Computed values

AlCrO3(AsO4) (P-1), no spin / r2SCAN meta-GGA / E$_f$: -1.97 eV per atom
orthorhombic B$_4$CrHf (Cmmm, orthorhombic) / DFT (PBE) / magnetic moment per atom: 0.00 μB per atom
cubic FeGeIr (F$\bar{4}$3m, cubic) / DFT (PBE) / ρ$_{calc}$: 10.82 g/cm^3 / energy relative to competing phases: 103 meV per atom / E$_{coh}$ per atom: 5.44 eV per atom / electronic density of states at the Fermi level N(E$_F$): 0.27 per eV per atom
monoclinic BeCuInS$_3$ (Cc, monoclinic) / r2SCAN meta-GGA / energy relative to competing phases: 31 meV per atom
cubic Co$_2$Se$_4$Zn (Fd$\bar{3}$m, cubic) / r2SCAN meta-GGA / ρ$_{calc}$: 6.41 g/cm^3 / energy relative to competing phases: 24 meV per atom / E$_{coh}$ per atom: 3.47 eV per atom
orthorhombic Pb$_2$O$_3$ (lead sesquioxide) (Pcca, orthorhombic) / r2SCAN meta-GGA / average volume per atom: 16.3 Å3/atom; vs expt.: Pb2O3 (P21/c): volume = 15.28 Å³/atom (diffraction)
tetragonal PWO / r²SCANh / theoretical smallest valence-to-conduction band separation at the same k-point: 4.51 eV / ρ$_{calc}$: 8.40 g/cm^3 / energy relative to competing phases: -65 meV per atom; vs expt.: band gap = 4.7 eV (thermoluminescence and photocurrent), density = 8.46 g/cm³ (given as specific gravity)
V2Si3O11 (R3m) / r²SCAN+U / E$_f$: -2.68 eV per atom
LiLaTe2 (Fm-3m) / DFT (PBE) / theoretical smallest valence-to-conduction band separation at the same k-point: 0.59 eV
CrF2 (I4/mcm), transition: Néel / r²SCAN+U fit to orders / Curie–Weiss temperature Θ$_{CW}$ from exchange parameters fitted to magnetic orderings: -854 K / spin-wave bandwidth (total-energy mapping method): 93 meV / magnon velocity from energy mapping: 39.7 km/s
orthorhombic IrSiZr (Pnma, orthorhombic) / r2SCAN meta-GGA / magnetic moment per atom: 0.00 μB per atom
monoclinic F$_6$LuNaRb$_2$ (C2/m, monoclinic) / r2SCAN meta-GGA / magnetic moment per atom: 0.00 μB per atom